SrBa₂O₃ [Pnma] by hybrid DFT (HSE06) => net magnetic moment μ 0.00 μB per atom
Ga₃₈As₃₃ [P4̄m2] by r2SCAN+rVV10 => density 5.34 g cm⁻³, energy relative to competing phases 21 meV per atom, cohesive energy 3.43 eV per atom, total DOS at the Fermi energy 0.05 per eV per atom
Be₄Mg₃Te₇ [P2₁] by a fit to the RPA's screening (on r2SCAN's bands) => inverse range of the dielectric screening 1.16 Å⁻¹
CoAl (cobalt monoaluminide) [Imma] by DFT (r2SCAN) => bulk modulus K 157 GPa; vs experimental value: CoAl (CsCl type, Pm-3m): bulk modulus 162 GPa
Be₈Zn₂Se₇S₃ [P2] by r2SCAN+rVV10 => density 4.12 g cm⁻³, energy relative to competing phases 29 meV per atom, cohesive energy 4.11 eV per atom
LuGdRb₂O₄ [P2/m] by an estimate of Ce³⁺'s light (PBEsol ΔSCF and a learned potential's force constants) => estimated ΔE_Stokes(Ce³⁺) 0.24 eV, estimated bandwidth of each component of the Ce³⁺ emission doublet at 300 K 212 meV
Zn₂O₂H₂ (010) [Pmn2₁] by DFT (r2SCAN) => E_surf 0.15 J/m^2
PtBaSb (101̄2) [P6₃/mmc] by DFT (r2SCAN) => work function φ 3.60 eV
Ti₁₅TeO₃₂ [Pm] by r2SCANh => theoretical band gap Eg 1.67 eV
Pt₆Er₉Nd₅ [Cm] by DFT (r2SCAN) => V/N 26.9 Å3/atom
Zn₉Ir₁₅Co₈ [P6̄m2] by DFT (r2SCAN) => modulus of rigidity (G) 116 GPa, tensile modulus 301 GPa
BaTb2Rh3Ir3 [P-3m1] by DFT (r2SCAN) => modulus of rigidity (G) 48 GPa, tensile modulus 130 GPa
Ti₂SbTe₂ [P6₃/mmc] by r2SCAN+rVV10 => theoretical band gap Eg 0.00 eV
Na2MgI2Br2 [Cmmm] by r2SCAN+rVV10 => V/N 30.6 Å3/atom
Hf₂Te [P6₃/mmc] by DFT (r2SCAN) => E_f -0.50 eV per atom
NaTaO₆S [I4/mcm] by DFT (r2SCAN) => density 4.56 g cm⁻³, energy relative to competing phases 27 meV per atom, cohesive energy 5.47 eV per atom
Ta2WPd [P4/nmm] by DFT (r2SCAN) => net magnetic moment μ 0.00 μB per atom
TlDy₁₅O₂₅ [P1] by DFT (r2SCAN) => energy gain upon hole self-trapping 1.16 eV
AlFeN [P4/nmm] by DFT (r2SCAN) => density 5.35 g cm⁻³, energy relative to competing phases 437 meV per atom, cohesive energy 5.00 eV per atom, total DOS at the Fermi energy 0.27 per eV per atom
β-chromium orthophosphate by hybrid DFT (HSE06) => theoretical direct band gap 4.40 eV
C15 Fe₂Sc by DFT (r2SCAN) => average formation energy E_f for a vacancy set 2.57 eV
SrNiO₃ (strontium nickelate) [C2/m], neutral V_O center by r2SCAN+U => change in total cell magnetization due to one vacancy 2 Bohr magnetons
TiHfMg₂N₄ [P2/m] by an optimally tuned hybrid with spin-orbit coupling => theoretical band gap Eg 1.40 eV
ThZnSe₃ [Cmcm] by hybrid DFT (HSE06) => theoretical direct band gap 1.50 eV, theoretical band gap including spin-orbit coupling 1.39 eV